When HfTaNbC<sub>3</sub> (space group P3m1, no. 156) is calculated with GGA-PBE, the cell parameter a is 3.206 angstrom, the c-axis length is 7.843 angstrom, the D<sub>calc</sub> is 11.62 g/cm3 and the average distance from each atom to its closest neighbor is 2.254 angstrom.
When Sr<sub>2</sub>Zr<sub>2</sub>Sb<sub>3</sub>Cl<sub>3</sub> (space group Amm2, no. 38) is calculated with PET-OMat-S (machine-learned potential), the ΔH<sub>f</sub> is -1.20 eV atom⁻¹.
When CaPbHf<sub>2</sub>O<sub>6</sub> (space group Amm2, no. 38) is calculated with SevenNet-0 (machine-learned potential), the volume per atom is 13.9 Å^3/atom.
When WMo3Te8 (space group Pmm2) is calculated with GGA-PBE (remark: doubtful), the hole conductivity effective mass (directional harmonic mean) is 1.511 mₑ.
When 6H-ZnS (space group P63mc) (+0.8% biaxial strain in the (0001) plane) is calculated with PET-OMat-S (machine-learned potential), the volume per atom is 20.4 Å^3/atom. Experiment gives unstrained ZnS (10-layer polytype, P63mc) a volume of 19.76 Å³/atom (diffraction).
We ran GGA-PBE on Al<sub>3</sub>PAsSb (space group P3m1, no. 156) and found that its calculated minimum direct band gap is 0.611 eV.
We ran GGA-PBE on cubic perovskite CsCdF3 (space group Pm-3m) (-2% uniaxial strain along [110]) and found that its energy relative to the unstrained structure is 1.428 meV atom⁻¹ and its σ (uniaxial, tension positive) is -1.222 GPa.
We ran GGA-PBEsol on DyNbS<sub>4</sub> (space group I-4m2, no. 119) and found that its volume per atom is 23.4 Å^3/atom.